Simulation summary

| compound | symmetry | expt. | method | remark | computed band gap [eV] |
|---|---|---|---|---|---|
| RhPS | Pca2$_1$, orthorhombic | - | HSE06 hybrid DFT | - | 2.23 |
| HfOBr2 | Immm | - | DD-RSH-CAM with spin-orbit coupling | - | 4.75 |
| MgSiTeO$_6$ | P4$_2$nm, tetragonal | - | r2SCAN meta-GGA | - | 2.44 |
| Ca$_2$Ti$_3$N$_5$ | R-3m, rhombohedral | - | r2SCAN meta-GGA | - | 0.00 |
| TlNi3ScHf3Te8 | Pm | - | r2SCAN meta-GGA | - | 0.45 |
| HfZr$_2$TiO$_8$ | P2$_1$, monoclinic | - | r2SCAN+rVV10 | - | 2.89 |
| gamma-Sb$_2$O$_3$ | - | Sb2O3 (Fd-3m): optical gap = 4.0 eV (roughly, for indirect transitions, at an unstated temperature, by optical measurements) | r2SCAN meta-GGA | - | 2.94 |
| SiO(SO$_3$) | P2$_1$/c, monoclinic | - | HSE06 hybrid DFT | - | 6.76 |
| Mg$_2$CoH$_6$ | P6$_3$mc, hexagonal | - | r2SCAN meta-GGA | - | 0.00 |
| NaPrGeTeS$_2$ | P3m1, trigonal | - | HSE06 hybrid DFT | 4f levels left out | 1.74 |
| Tl$_6$Ti$_2$O$_7$ | C2/m, monoclinic | - | G0W0 with spin-orbit coupling | - | 2.27 |
| Sn$_{17}$Te$_7$S$_{24}$Cl$_{20}$ | P1, triclinic | - | r2SCAN+rVV10 | - | 0.05 |
| V$_4$S$_7$ | P2$_1$/m, monoclinic | - | HSE06 hybrid DFT | - | 0.00 |
| Cs4ZnPbBi2Te2 | Pccm | - | HSE06 hybrid DFT | - | 0.68 |
| B3O2F5 | P21 | - | QSGW | - | 15.21 |
| RaTiO$_3$ | P4mm, tetragonal | - | DD-RSH-CAM with spin-orbit coupling | - | 4.41 |